DFT results

Compound; Symmetry; Method; Result; lab value
rhombohedral alumina; R-3m; r²SCAN; volume 10.8 Å³ per atom; Al2O3 (R-3c): volume 8.49 Å³/atom (298 K, diffraction)
orthorhombic AgBaCuTe2; Pnma; HSE06+D3; calculated band gap 1.36 eV; -
rhombohedral CaCoO2 (10-14) surface; R-3m; r²SCAN; ionization potential 3.24 eV; -
tetragonal InKSe2; I4/mcm; r²SCAN; "binding energy of a hydrogen-like donor 51.09 meV; orbital radius of a hydrogen-like donor 15.8 Å; static permittivity that screens a point charge 9.1"; -
tetragonal CaSe2Sn; I41/amd; HSE; "calculated least direct gap 0.53 eV; calculated band gap with spin-orbit coupling 0.39 eV"; -
tetragonal Au2Hf6Os5; I4/mmm; r²SCAN; "density 17.78 g/cm³; cohesive energy 7.28 eV/atom; states at Fermi level 0.196 per eV per atom"; -
monoclinic Cu2S3Si; C2; r²SCAN; "density 4.00 g/cm³; energy above competing phases 37 meV/atom; cohesive energy 4.06 eV/atom"; Cu2S3Si (hexagonal, P63mc): density 3.89 g/cm³ (high-temperature modification, from X-ray cell)
trigonal Ag13Ge17Ni48; P3; r²SCAN; "density 9.41 g/cm³; energy above competing phases 47 meV/atom; cohesive energy 4.35 eV/atom; states at Fermi level 0.49 per eV per atom"; -
monoclinic Ag20Bi3F31OTc; Cm; r²SCAN; volume 14.7 Å³ per atom; -
monoclinic Al6CaLa3O18Th2; C2; r²SCAN; net moment 0.00 μB per atom; -
rhombohedral Hf3O12Sc4; R3; r²SCAN; net moment 0.00 μB per atom; -
monoclinic arsenic pentoxide; P21/c; HSE; "calculated least direct gap 3.28 eV; calculated band gap with spin-orbit coupling 3.24 eV"; -